First-principles data

With DFT-HSE06, we obtain for Co2 La2 O3 Se2 (space group I4/mmm) (AFM, alternating (101) planes) a largest local magnetic moment (spin contribution) of 2.542 μ_B. Experiment gives Co2 La2 O3 Se2 (I4/mmm) an ordered moment of 3.5 μB (for Co, at 10 K, by neutron diffraction, on a powder). Calculations on ordered Ga₀.₅Al₀.₅P₀.₅Sb₀.₅ (space group P3m1) with DFT-PBEsol yield a lowest zone-center optical phonon frequency (negative if imaginary) of 50.58 1/cm.